First-principles data

When Ag3Cu (space group P63/mmc) is calculated with SOGGA, the formation energy per atom is 0.1 eV/atom.
When Zr3STe5 (space group P3m1) is calculated with rVV10, the formation energy per atom is -1.0 eV/atom.
As measured, BaZrO3 (Pm-3m) has a formation enthalpy of -1780 kJ/mol (298 K, Barin's thermochemical tables). We ran r²SCAN on BaZrO3 (space group I4/mcm) and found that its formation energy per atom is -3.6 eV/atom.
We ran r2SCAN+rVV10 on Nb2MoZn (space group P4/mmm) and found that its formation energy per atom is -0.1 eV/atom.
We ran PET-OMat-S (machine-learned potential) on TiTa2Ir (space group P42/mmc) and found that its formation energy per atom is -0.5 eV/atom.
When Mg4Se7O (space group R3) is calculated with MS2 (remark: doubtful: it includes the strain energy of another functional's geometry), the formation energy per atom is -1.0 eV/atom.
When CoAu2CuSn2 (space group Immm) is calculated with PET-OMat-S (machine-learned potential) (remark: not the ground state), the formation energy per atom is 0.0 eV/atom.
We ran r2SCAN+rVV10 on HfW3Se7Te (space group P3m1) (remark: doubtful: it includes the strain energy of another functional's geometry) and found that its formation energy per atom is -0.7 eV/atom.
We ran HSE06 on Cs3ClBr2 (space group P-3m1) and found that its formation energy per atom is -2.0 eV/atom.
We ran r²SCAN on Ag2ZnGeS2Te2 (space group Fmm2) and found that its formation energy per atom is -0.3 eV/atom.
When CdHg3SSeTe2 (space group Cm) is calculated with GGA-PBEsol, the formation energy per atom is -0.2 eV/atom.
We ran r²SCAN on CsRb2TaPo4 (space group I-42m) and found that its formation energy per atom is -0.7 eV/atom.
When GaAl3N4 (space group C2/m) is calculated with RPA@r2SCAN, the formation energy per atom is -1.1 eV/atom.
We ran AM05 on SrSc2O4 (space group P21/m) and found that its formation energy per atom is -3.5 eV/atom.
When LiH4WNS4 (space group I-4) is calculated with LDA, the formation energy per atom is -0.7 eV/atom.
When MgLa4Ga (space group P4/mmm) is calculated with GGA-PBEsol, the formation energy per atom is -0.2 eV/atom.
When C15 Laves phase BaPd2 (space group Fd-3m) is calculated with GGA-PBEsol, the formation energy per atom is -0.6 eV/atom.
We ran rVV10 on Hf3Pt2SSe9 (space group P3m1) and found that its formation energy per atom is -0.9 eV/atom.
When InGaTe2S (space group Cm) is calculated with MACE-MPA-0+D3(BJ) (machine-learned potential), the formation energy per atom is -0.4 eV/atom.
When LiSnNO (space group R3m) is calculated with LDA (remark: doubtful: it includes the strain energy of another functional's geometry), the formation energy per atom is -1.1 eV/atom.
When LiBeAs (space group P63/mmc) is calculated with revTPSS, the formation energy per atom is 0.0 eV/atom.
We ran GGA-PBEsol on YInS2 (space group R3m) and found that its formation energy per atom is -1.4 eV/atom.
We ran RPA@r2SCAN on RbLiSe (space group P-6m2) (remark: doubtful: it includes the strain energy of another functional's geometry) and found that its formation energy per atom is -1.4 eV/atom.
When CdLaSn (space group P63/mmc) is calculated with optB88-vdW (remark: doubtful: it includes the strain energy of another functional's geometry), the formation energy per atom is -0.5 eV/atom.
We ran r²SCAN on Y2Ga2AlBAs6 (space group C2) and found that its formation energy per atom is -0.4 eV/atom.
We ran MACE-MPA-0+D3(BJ) (machine-learned potential) on SnGeCO6 (space group P312) and found that its formation energy per atom is -1.0 eV/atom.
We ran LDA on La2SbTe (space group P4/mmm) and found that its formation energy per atom is -1.5 eV/atom.
When Hf2Zn3Ga (space group Pmm2) is calculated with vdW-DF3-opt2 (remark: doubtful: it includes the strain energy of another functional's geometry), the formation energy per atom is -0.3 eV/atom.
When CaZn2WO6 (space group R3) is calculated with r2SCAN+D3(BJ), the formation energy per atom is -2.3 eV/atom.
We ran r²SCAN on Zr3CuAu5Al3 (space group Imm2) and found that its formation energy per atom is -0.5 eV/atom.
When Ti4RhPd (space group P4/mmm) is calculated with rev-vdW-DF2, the formation energy per atom is -0.6 eV/atom.
When V3CuN (space group Pm-3m) is calculated with r²SCAN, the formation energy per atom is -0.5 eV/atom.